silicon diselenide (Ibam) by PBE+D3(BJ) => length of lattice vector a 5.856 angstrom, b 9.464 angstrom, c 5.838 angstrom, density ρ 3.818 g/cc, nearest-neighbor distance averaged over all atoms 2.297 angstrom, d_min(Si–any atom) 2.297 angstrom; vs experimental value: a = 5.998, b = 9.669, c = 5.851 Å (diffraction, on the paper's own axes), density 3.65 g/cm³
GaAl₅As₄Sb₂ (P1) by PBE => length of lattice vector a 7.221 angstrom, b 7.224 angstrom, c 7.224 angstrom, density ρ 4.034 g/cc, nearest-neighbor distance averaged over all atoms 2.516 angstrom, shortest As–neighbor distance in the first coordination shell 2.485 angstrom
Bi₂Sr₂O₄BrCl (Amm2) by PBE => length of lattice vector a 5.705 angstrom, b 5.829 angstrom, c 12.98 angstrom, density ρ 5.945 g/cc, nearest-neighbor distance averaged over all atoms 2.510 angstrom, shortest Sr–neighbor distance in the first coordination shell 2.499 angstrom
GaIn₃Se₃S (P3m1), ε_biax = +1.5% in the (0001) plane by PBE+D3(BJ) => length of lattice vector a 3.984 angstrom, c 16.29 angstrom, density ρ 5.065 g/cc, nearest-neighbor distance averaged over all atoms 2.600 angstrom, shortest S–neighbor distance in the first coordination shell 2.558 angstrom, maximum first-shell S–neighbour separation r_max 2.558 angstrom
ordered InP₀.₂₅As₀.₇₅ (P-43m) by r2SCAN => length of lattice vector a 6.057 angstrom, density ρ 5.344 g/cc, nearest-neighbor distance averaged over all atoms 2.602 angstrom, shortest P–neighbor distance in the first coordination shell 2.580 angstrom, maximum first-shell P–neighbour separation r_max 2.580 angstrom
BiSbSe₃ (R3m) by PBE+D3(BJ) => length of lattice vector a 4.085 angstrom, c 28.24 angstrom, density ρ 6.928 g/cc, nearest-neighbor distance averaged over all atoms 2.865 angstrom
Li₅PS₄Cl₂ (Amm2), ε_biax = +1% in the (001) plane by r2SCAN => length of lattice vector a 7.236 angstrom, b 10.47 angstrom, c 5.900 angstrom, density ρ 1.967 g/cc, nearest-neighbor distance averaged over all atoms 2.224 angstrom, shortest S–neighbor distance in the first coordination shell 2.051 angstrom
NbAs (I41md) by PBEsol => length of lattice vector a 3.439 angstrom, c 11.59 angstrom, density ρ 8.132 g/cc, nearest-neighbor distance averaged over all atoms 2.602 angstrom; vs experimental value: a = 3.453, c = 11.672 Å, density 7.93 g/cm³ (tetragonal)
NaInO (P4/mmm) by PBEsol => length of lattice vector a 3.348 angstrom, c 4.432 angstrom, density ρ 5.142 g/cc, nearest-neighbor distance averaged over all atoms 2.266 angstrom, shortest O–neighbor distance in the first coordination shell 2.216 angstrom, maximum first-shell O–neighbour separation r_max 2.367 angstrom
delta-MoN (P63mc), -1% biaxial strain in the (0001) plane by PBE => length of lattice vector a 5.696 angstrom, c 5.694 angstrom, density ρ 9.131 g/cc, nearest-neighbor distance averaged over all atoms 2.144 angstrom, shortest Mo–neighbor distance in the first coordination shell 2.127 angstrom, maximum first-shell Mo–neighbour separation r_max 2.223 angstrom; vs experimental value: unstrained MoN (hexagonal, N superlattice, P63mc): a = 5.725, c = 5.608 Å; unstrained MoN (phase not stated): density 9180 kg/m³
actinium bromide (P6₃/m) by r2SCAN => length of lattice vector a 8.187 angstrom, c 4.723 angstrom, density ρ 5.655 g/cc, nearest-neighbor distance averaged over all atoms 3.208 angstrom; vs experimental value: a = 8.07, c = 4.69 Å (Y(OH)3 type), density 5.85 g/cm³ (printed as specific gravity)
t-tellurium by PBE => length of lattice vector a 4.496 angstrom, c 5.943 angstrom, density ρ 6.111 g/cc; vs experimental value: a = 4.456, c = 5.927 Å (A8, 298 K), density 6.2 g/cm³ (A8, 293 K)